| Formula | Space group | Case | Method | Remark | Result | experimental value |
|---|---|---|---|---|---|---|
| tetragonal CaPt$_4$Ge$_2$ | P4$_2$/mnm, No. 136 | - | r2SCAN, intrinsic part, bands filled at 300 K | - | spin Hall conductivity (r2SCAN) 448 ħ/e S/cm; unconventional spin Hall conductivity (r²SCAN, spin polarisation along the spin flow) 190 ħ/e S/cm | - |
| hexagonal V$_3$GaC$_2$ | P6$_3$/mmc, No. 194 | - | GGA-PBEsol | - | modulus of rigidity 155 GPa; Young modulus 376 GPa | - |
| trigonal CuScS$_2$ | P3m1, No. 156 | - | HSE | - | computed direct band gap 2.67 eV | smallest direct gap = 2.3 eV (optical absorption) |
| Fe5AlSi4 | P4/mmm | - | r2SCAN+DMFT at 600 K with a fixed double counting, paramagnetic | - | computed paramagnetic-phase band gap from dynamical mean-field theory 0.0 eV; DMFT mass enhancement 1/Z 1.20; coefficient of the T-linear electronic heat capacity per formula unit in DMFT 4.3 mJ/(mol K²); DMFT instantaneous local magnetic moment 1.516 Bohr magnetons; long-lived local magnetic moment (DMFT) 0.01 Bohr magnetons | - |
| orthorhombic Fe$_2$CoAl$_2$B$_2$ | Cmmm, No. 65 | - | r²SCAN | - | K$_0$ 196 GPa | - |
| (310)-oriented tetragonal HfGeO$_4$ surface | I4$_1$/amd, No. 141 | - | r²SCAN | - | γ$_{surf}$ 1.25 J/m2 | - |
| orthorhombic BaSi$_2$B$_2$O$_8$ | Pnma, No. 62 | - | HSE | - | computed energy band gap 7.53 eV | - |
| cubic Rb$_2$GeBr$_6$ | Fm-3m, No. 225 | - | r2SCAN+rVV10 | - | volume per atom 31.1 Å3/atom | - |
| monoclinic Sr$_2$BeN$_2$ | C2/m, No. 12 | - | diffusion Monte Carlo on cohesion (with LDA's fixed nodes) | - | cohesive energy E$_{coh}$ from diffusion quantum Monte Carlo 4.14 eV atom⁻¹ | - |
| rock-salt PbTe | - | - | AFQMC on cohesion (against r2SCAN+rVV10) | - | cohesive energy correction ΔE$_{coh}$ from AFQMC -0.02 eV atom⁻¹ | - |
| cryolite-type Na$_3$AlH$_6$ | - | - | HSE | - | computed direct band gap 4.00 eV | - |
| spinel MnRh$_2$O$_4$ | - | - | HSE | - | volume per atom 11.3 Å3/atom | - |
| Rh2Cd5 | Pbam | - | r²SCAN | - | K$_0$ 104 GPa | - |
| (11-20)-oriented rhombohedral CdAlBiTe surface | R3m, No. 160 | - | r2SCAN+rVV10 | - | γ$_{surf}$ 0.45 J/m2 | - |
| MnGa4 | Pnnm | (110) surface | r²SCAN | - | γ$_{surf}$ 0.70 J/m2 | - |
| MnC4H2N8·6H2O | P-1 | - | PBEsol with ACBN0's U's | - | computed energy gap E$_g$ at the ACBN0 level 0.51 eV | - |
| CsCeS2 | R-3m | - | r2SCAN+rVV10 | - | volume per atom 31.5 Å3/atom | - |
| (21-34)-oriented rhombohedral LiSnS$_2$ surface | R-3m, No. 166 | - | r2SCAN+rVV10 | - | γ$_{surf}$ 0.32 J/m2 | - |
| (010)-oriented orthorhombic NaCuSe$_2$ surface | Cccm, No. 66 | - | r²SCAN | - | γ$_{surf}$ 0.23 J/m2 | - |
| CuP2 | P21/c | - | the RPA on formation and cohesion (on r2SCAN's orbitals) | - | RPA cohesive energy 3.47 eV atom⁻¹; random-phase-approximation (RPA) formation energy -0.156 eV atom⁻¹ | formation enthalpy = -29 kcal/mol (298 K) |
| orthorhombic Gd$_3$MoO$_7$ | P2$_1$2$_1$2$_1$, No. 19 | - | r2SCAN+DMFT at 600 K | - | magnetic-ion contribution to the states at the poorer edge of the DMFT gap (0 if there is no gap or a wide band sets it) 72 % | - |
| tetragonal MgCdTe$_2$ | P-4m2, No. 115 | - | HSE06, with r2SCAN's spin-orbit correction | - | computed energy gap of the cell's light-absorbing material 2.06 eV | - |
| rhombohedral MgCN$_2$ | R-3m, No. 166 | - | HSE | - | computed energy band gap 5.08 eV | - |
| orthorhombic LiMnVO$_4$ | Cmcm, No. 63 | - | G₀W₀@HSE06 | - | spin-conserving E$_g$^dir (G0W0/HSE06) 4.22 eV; spin splitting of the conduction band edge (HSE06+G0W0) 0.00 eV; bandgap from single-shot GW on top of HSE06 4.13 eV; VBM exchange splitting ΔE$_{ex}$ (G₀W₀/HSE06) 0.00 eV | - |
| CuCdGaS3 | Cm | (010) surface | r²SCAN | - | γ$_{surf}$ 0.44 J/m2 | - |
| NbMnB3 | Cmcm | - | r²SCAN | - | enthalpy of formation -0.65 eV atom⁻¹ | - |
| tetragonal La$_2$Mn$_3$IrSi$_4$ | P-4m2, No. 115 | - | r²SCAN | - | total magnetic moment per atom 0.36 μB/atom | - |
| tetragonal HfTiRu$_2$ | P4/mmm, No. 123 | - | r²SCAN | - | enthalpy of formation -0.82 eV atom⁻¹ | - |
| Mn2Fe3Ga3 | Pmmm | - | r²SCAN | - | total magnetic moment per atom 1.69 μB/atom | - |
| AgFe2AlTe4 | I-42m | - | HSE06 fit to orders, Monte Carlo | classical, and 279 K with the quantum factor | Néel point from a fit to magnetic orders with the HSE06 hybrid functional 186 K | - |
| tetragonal MgTaN$_2$ | I4$_1$/amd, No. 141 | - | r²SCAN | - | enthalpy of formation -1.29 eV atom⁻¹ | - |
| orthorhombic Sr$_2$BN$_2$Cl | Pnma, No. 62 | - | r²SCAN | - | K$_0$ 57 GPa | - |